DFT results

1. MgO (space group Fm-3m): HSE06 calculated band gap 6.56 eV [experiment: band gap 7.8 eV]
2. ordered In0.8Ga0.2N (space group P42/mnm), (201)-oriented surface: r2SCAN+rVV10 specific surface energy 1.40 J m-2
3. olivine-type LiNiAsO4, (010)-oriented surface: r2SCAN+U specific surface energy 0.82 J m-2
4. Zn4InPTe4 (space group R3m): HSE06+D3 calculated band gap 1.46 eV
5. PaMgCSb (space group P4/nmm), temperature: 300: Boltzmann equation in r2SCAN orientation-averaged phonon thermal conductivity at room temperature from r²SCAN Boltzmann transport calculations 6.63 W m-1 K-1, smallest principal value of the lattice thermal conductivity tensor at room temperature calculated with the r²SCAN functional 2.23 W m-1 K-1, lattice thermal conductivity anisotropy κ_max/κ_min at room temperature (r2SCAN) 4, mean relative phonon linewidth at room temperature (r2SCAN) 1.4 %, off-diagonal fraction κOD/κL at room temperature (BTE, r2SCAN) 1.70 %
6. hafnium pyroarsenate (space group P63/m): HSE06 calculated band gap 6.24 eV
7. Bi2HfO4F2 (space group I4/mmm): HSE06 calculated band gap 4.06 eV
8. TiMo3N4 (space group P-6m2): HSE06 ΔHf -0.74 eV atom⁻¹